Calculated properties

ordered Ge0.5Si0.5O2 in C2 by PBE0 → computed VBM–CBM gap 6.65 eV
defect chalcopyrite zinc gallium selenide by GGA-PBE → computed VBM–CBM gap 1.38 eV [experiment: band gap 2.2 eV (defect chalcopyrite, 298 K, approximate)]
NbP (niobium phosphide) in I41md, +2% biaxial strain in the (001) plane by MS2 → computed VBM–CBM gap 0.00 eV [experiment: unstrained NbP (non-centrosymmetric tetragonal, I41md): band gap 0 eV (metallic, no gap)]
W2S3Se in Pmm2 by GFN1-xTB (tight binding) (remark: doubtful: it relaxed to a cell whose proportions differ from the given one's by over 8%) → computed VBM–CBM gap 1.58 eV
PtSSe, sheet by MS2 → computed VBM–CBM gap 1.81 eV
Sr2PdO3 in Immm, +3.6% biaxial strain in the (001) plane, other dimensions held by r2SCAN meta-GGA → computed VBM–CBM gap 0.49 eV
ordered Ge0.5Sn0.5O2 in Cmmm by GGA-PBE → computed VBM–CBM gap 0.63 eV
IrPtSi2 in Pmn21, -2.25% uniaxial strain along [010], other dimensions held by GGA-PBEsol → computed VBM–CBM gap 0.00 eV
tausonite (STO), -2% biaxial strain in the (001) plane by GW (G0W0 from LDA) → computed VBM–CBM gap 3.47 eV [experiment: unstrained SrTiO3 (Pm-3m): band gap 3.2 eV (298 K)]
ordered Cd0.5Zn0.5MoO4 in P2, +1.6% biaxial strain in the (100) plane, other dimensions held by GGA-PBE → computed VBM–CBM gap 2.31 eV
PbMg3S4 in R3m, at 1.5 GPa by GGA-PBE → computed VBM–CBM gap 1.51 eV
ilmenite-type sodium niobium oxide in R-3, +2% uniaxial strain along [11-20] by HSE06@PBE → computed VBM–CBM gap 5.91 eV [experiment: unstrained NaNbO3 (Pbcm): band gap 3.4 eV (approximate typical value)]
Pb2TeSeO6 in Pm, -3% uniaxial strain along [010] by GGA-PBEsol → computed VBM–CBM gap 2.50 eV
CuAu-ordered GaAs0.5Sb0.5 in P-4m2 by optB88-vdW → computed VBM–CBM gap 0.00 eV [experiment: GaAs0.5Sb0.5 (alloy, F-43m): band gap 0.81 eV]
ordered Ta0.75Nb0.25C in P4/mmm by WC → computed VBM–CBM gap 0.00 eV
ordered Sr0.5Ca0.5Al2Si2 in P2/m by GGA-PBEsol → computed VBM–CBM gap 0.00 eV